First-principles data

According to GGA-PBE, a neutral Mg vacancy in MgZnO2 (space group P3m1) (under +2% of biaxial strain in the (0001) plane, 36-atom cell, from the pure elements) (remark: doubtful: it includes the strain energy of another functional's geometry) has a defect formation energy of 8.52 eV.

According to PBE+D3(BJ), a sheet of 2H-WSSe (space group P63mc) (3 layers) has an average nearest-neighbour interatomic distance of 2.453 Å, a vertical distance between the top and bottom atoms of 15.76 Å and a mean interlayer distance of 6.250 Å.

At the GGA-PBEsol level, alpha-tin (001) (space group Fd-3m, no. 227) (4.9 Å layer with hydrogen surface passivation) shows a valence band maximum below the vacuum level of 5.41 eV.

Experiment gives bulk Sb2Te3 (layered quintuple-layer structure, R-3m) a band gap of 0.2 eV (scanning tunneling spectroscopy). At the PBE+D4 level, an isolated sheet of antimony(III) telluride (Sb2Te3) (space group Pnma, no. 62) (1L) shows a computed energy band gap of 0.78 eV.

According to PBE+D3(BJ), the P_Nb× defect (next to 6 P) in NbPBr (space group P-6m2, no. 187) (24-atom simulation cell, -0.75% equibiaxial strain parallel to (0001)) has a D(E) averaged from about 0.4 eV below to about 0.4 eV above EF of 0.519 states/eV per atom.

In the lab, GeSe2 (phase not stated) shows a formation enthalpy of -93.2 kJ/mol, or -0.32198 eV/atom (298.15 K). At the LDA level, germanium diselenide (GeSe2) (space group Fdd2, no. 43) (remark: doubtful: it includes the strain energy of another functional's geometry) shows a formation energy from the elements of -0.18 eV/atom.

At the PET-OMat-S (machine-learned potential) level, the V_As× defect (next to 3 Ag and 6 Ca) in Ca3Ag3PAs2 (space group P3, no. 143) (relative to the pure elements, supercell of 27 atoms) shows a defect formation energy of 3.01 eV.

At the r²SCAN level, NiTeSe (11-20) (space group P3m1, no. 156) (film 3.7 angstroms in thickness) (remark: doubtful: it includes the strain energy of another functional's geometry) shows a surface energy per unit area of 0.42 J m-2.

At the PBE+D3(BJ) level, ZrSnS2Se2 (space group P3m1, no. 156) shows a computed E_gap (HOMO-LUMO) of 0.116 eV.

At the GGA-PBE level, the Al_Ga× defect (site 2 of 3) in In2Ga3AlN6 (space group Cm, no. 8) (36 atoms/cell) shows a mean outward relaxation of the nearest neighbours around the defect of -0.053 Å and a maximum change in position of a host atom of 0.056 Å.

According to r²SCAN, Na4ZnCdS4 (space group I222, no. 23) has a length of lattice vector a of 6.216 Å, a lattice constant b of 6.584 Å, a c-axis length of 10.91 Å, a ρ of 2.961 g cm⁻³, an average nearest-neighbour interatomic distance of 2.539 Å and a smallest interatomic separation of 2.375 Å.

At the GGA-PBEsol level, AuAsO4 (space group C2/c) shows a computed energy band gap of 1.78 eV.

According to GGA-PBE, the (0001) surface of Ta2NbCo9 (space group P-3m1) (18.9 Å film) has a surface energy per unit area of 2.72 J m-2.

At the LDA level, In3GaS6 (space group R3) shows a formation energy from the elements of -0.69 eV/atom.

According to RPBE, the In_Sn defect in ordered Sn0.5Ge0.5O2 (space group P2_1/c, no. 14) (x_In = 25%) (remark: doubtful) has a net spin magnetic moment per cell of 0.118 Bohr magnetons and a largest atomic spin magnetic moment of 0.024 Bohr magnetons.

At the WC level, a neutral Au-on-Y antisite in YAuPb (space group F-43m) (24-atom cell) shows a D(E) averaged from about 0.4 eV below to about 0.4 eV above EF of 0.304 states/eV per atom.

According to GGA-PBE, a neutral Li interstitial in In2AlGaS6 (space group R3) (30-atom cell, from the pure elements) (remark: doubtful: it includes the strain energy of another functional's geometry) has a defect formation energy of -0.75 eV.

According to GGA-PBEsol, a neutral Ir-on-Al antisite in B2 IrAl (space group Pm-3m) (32-atom cell) has a D(E) averaged from about 0.4 eV below to about 0.4 eV above EF of 0.363 states/eV per atom.

According to GGA-PBEsol, diplatinum silicide (Pt2Si) (space group P31m, no. 157) has a length of lattice vector a of 6.483 Å and a c-axis length of 3.554 Å.

At the MACE-MPA-0 (machine-learned potential) level, ScNbO4 (space group C2/c) shows a cell volume per atom of 11.5 Å^3/atom.

At the PBE0@PBE level, In3Al2GaN6 (010) (space group Cm, no. 8) (film 14.9 angstroms in thickness) shows a computed energy band gap of 2.42 eV.

According to LDA, the V_Cu× defect (site 1 of 4) in PdCu7 (space group Pmmm, no. 47) (palladium-rich, 32 atoms/cell) has a defect formation energy of 1.33 eV.

According to GGA-PBEsol, the N_O defect (next to 4 Be) in Be3ZnO4 (space group Amm2, no. 38) (1 of 16 replaced) (remark: doubtful: it includes the strain energy of another functional's geometry) has a substitution energy E_sub of 5.33 eV.

According to MS2, B1 tantalum monocarbide (001) (film 4.5 angstroms in thickness) has a D(E) averaged from about 0.2 eV below to about 0.2 eV above EF of 0.351 states/eV per atom.